Computed values

1. francium tungsten bromide Fr2WBr6 (Fm-3m): HSE06 magnitude of the largest W magnetic moment within atomic spheres 1.35 μB
2. SrAg2ZnGa (Imm2): r2SCAN cell volume per atom 21.8 Å^3/atom
3. yttrium nickel boride Y3Ni7B2 (P63/mmc): r2SCAN imaginary part of the dielectric constant due to interband transitions at 0.5 eV 60, imaginary part of the dielectric constant due to interband transitions at 0.75 eV 58, imaginary part of the dielectric constant due to interband transitions at 1 eV 45, imaginary part of the dielectric constant due to interband transitions at 1.25 eV 37, imaginary part of the dielectric constant due to interband transitions at 1.5 eV 30, imaginary part of the dielectric constant due to interband transitions at 2 eV 20
4. barium palladium bismuth phosphide Ba2Pd6BiP (Pmmn): r2SCAN 6p orbital population per Bi atom (occupied states) 3.8, band center ε_6p − EF of occupied Bi states -2.82 eV, 3p orbital population per P atom (occupied states) 3.7, band center ε_3p − EF of occupied P states -4.63 eV
5. Mg3Ta6O11 (P-3m1): r2SCAN electron effective mass 1.40 m_e
6. Y-Zn-Sn compound Y2Zn2Sn (P4/mbm): r2SCAN main component Vzz of the EFG tensor at Sn -8.22 ×10²¹ V/m², EFG asymmetry parameter η at the Sn site 0.00
7. Zr-Ir-Pd compound ZrIr2Pd (P4/mmm): r2SCAN reflectance trough wavelength 620 nm, reflectance at the dip minimum 49 %
8. TlBiNiCl6 (P312): r2SCAN+U+rVV10 shifted to the HSE06 gap refractive index at 589 nm (E ⊥ c) 2.03, index of refraction along c at a wavelength of 589 nm 2.00
9. ZnSnO2 (C2/m): r2SCAN shifted to the HSE06 gap long-wavelength refractive index 2.37, high-frequency dielectric constant 5.61, real part of the complex refractive index at 589 nm 2.60, birefringence Δn at long wavelengths 0.113, optical anisotropy Δn (589 nm) 0.173, direct absorption edge (α = 1 μm⁻¹) 2.84 eV
10. MnTiS3O12 (R3c): r2SCAN+U logarithmic volume derivative of the magnetic moment -0.02, bulk modulus 45.6 GPa
11. Al2Ba3O5Cl2 (I213): r2SCAN electron effective mass 0.41 m_e
12. Ti-Cu-Ga compound TiCu5Ga2 (P4/mmm): r2SCAN PDOS(EF) of titanium 3d orbitals per eV per atom of Ti 1.62, PDOS(EF) of copper 3d orbitals per eV per atom of Cu 0.11, PDOS(EF) of gallium 4s orbitals per eV per atom of Ga 0.027, PDOS(EF) of gallium 4p orbitals per eV per atom of Ga 0.23
13. lanthanum silver telluride LaAgTe2 (P2/m): r2SCAN+rVV10 calculated minimum vertical gap between the valence and conduction bands 1.52 eV, calculated band gap including spin-orbit coupling 1.02 eV
14. Pd-Au-Zn compound Pd3Au4Zn2 (C2/m): r2SCAN imaginary part of the dielectric constant due to interband transitions at 3 eV 11, imaginary part of the dielectric constant due to interband transitions at 5 eV 5.3
15. BaSr2Al5 (P63/mmc): r2SCAN calculated Eg 0.00 eV
16. SrAsO3 (P1): r2SCAN calculated minimum vertical gap between the valence and conduction bands 4.25 eV
17. Ti3Mn3Sb2O16 (P1): r2SCAN+U density-of-states mass of conduction electrons 2.1 m_e, effective density of states in the conduction band at 300 K 7.5e+19 cm^-3, E(next same-spin CB) − E(lowest CB) 0.28 eV, exchange splitting between the conduction band minima of the two spin channels 0.76 eV, valence-band hole effective mass 4.3 m_e, hole DOS effective mass 4.4 m_e
18. Sc-Ni-Pt compound Sc4NiPt2 (R-3m): r2SCAN mean atoms-in-molecules (AIM) charge on Sc 1.57 e, mean atoms-in-molecules (AIM) charge on Ni -1.06 e, mean atoms-in-molecules (AIM) charge on Pt -2.62 e
19. Na2MgIrO4 (P2/m): r2SCAN abs. cross section per particle volume (small sphere in water, 400–700 nm) 4.8 μm²/μm³, abs. cross section per particle volume (small sphere in water, 700–1350 nm) 0.66 μm²/μm³
20. silver tantalum molybdenum oxide AgTaMoO6 (P-31c): r2SCAN Mo–O nearest-neighbor distance 1.92 Å, Ta–O nearest-neighbor distance 1.99 Å, Ag–O nearest-neighbor distance 2.43 Å
21. neodymium manganese oxide NdMn2O5 (Pbam): r2SCAN+U bulk-to-shear modulus ratio 2.04, longitudinal acoustic velocity 6.86 km s⁻¹, speed of sound (transverse waves) 3.73 km s⁻¹, mean sound speed 4.16 km s⁻¹, Debye temperature (ΘD) 547 K, κph,min 1.6 W/m·K
22. Mn-Fe compound Mn2Fe7 (P-3m1): r2SCAN cell volume per atom 12.5 Å^3/atom
23. ScPdPtAu (I-4m2): r2SCAN PDOS(EF) of scandium 3d orbitals per eV per atom of Sc 0.41, PDOS(EF) of palladium 4d orbitals per eV per atom of Pd 0.12, PDOS(EF) of platinum 5d orbitals per eV per atom of Pt 0.14, PDOS(EF) of gold 5d orbitals per eV per atom of Au 0.049
24. Pb2GeSbS5 (Cmc21): r2SCAN+rVV10 PDOS(EF) of lead 6s orbitals per eV per atom of Pb 0.004, PDOS(EF) of lead 6p orbitals per eV per atom of Pb 0.072, PDOS(EF) of germanium 4s orbitals per eV per atom of Ge 0.093, PDOS(EF) of germanium 4p orbitals per eV per atom of Ge 0.074, PDOS(EF) of antimony 5s orbitals per eV per atom of Sb 0.006, PDOS(EF) of antimony 5p orbitals per eV per atom of Sb 0.29
25. Lu-In compound LuIn3 (Pm-3m): r2SCAN cell volume per atom 23.7 Å^3/atom; vs observed: volume 23.59 Å³/atom (diffraction)
26. Ta-Fe-Pt compound TaFe2Pt8 (C2/m): r2SCAN 5d orbital population per Ta atom (occupied states) 3.8, band center ε_5d − EF of occupied Ta states -3.79 eV, 3d orbital population per Fe atom (occupied states) 6.4, band center ε_3d − EF of occupied Fe states -3.87 eV, 5d orbital population per Pt atom (occupied states) 9.0, band center ε_5d − EF of occupied Pt states -3.66 eV
27. potassium bismuth tin telluride K3Bi3SnTe8 (R-3m): r2SCAN+rVV10 Bi quadrupolar coupling magnitude 34.7 MHz, highest-frequency Bi NQR line 5.31 MHz, main component Vzz of the EFG tensor at Sn 0.25 ×10²¹ V/m², EFG asymmetry parameter η at the Sn site 0.00
28. Y-Cu-In compound YCu4In8 (I4/mmm): r2SCAN E_form -0.09 eV atom⁻¹
29. yttrium manganese carbide Y2Mn2C3 (C2/m): r2SCAN E_form -0.32 eV atom⁻¹
30. platinum boride Pt4B (Ccce): r2SCAN Pt–B nearest-neighbor distance 2.02 Å
31. yttrium bismuth oxide YBiO3 (Pnma): HSE06 calculated minimum vertical gap between the valence and conduction bands 3.94 eV, calculated band gap including spin-orbit coupling 3.56 eV, calculated direct band gap with SOC 3.56 eV; vs observed: YBiO3 (defective fluorite-type cubic, Fm-3m): smallest direct gap 3.6 eV (film, spectroscopic ellipsometry and optical transmission)
32. BaSr2As2O8 (R-3m): r2SCAN 2p orbital population per O atom (occupied states) 5.1, barycentre of the filled part of the O 2p band referenced to the valence band edge Ev -1.69 eV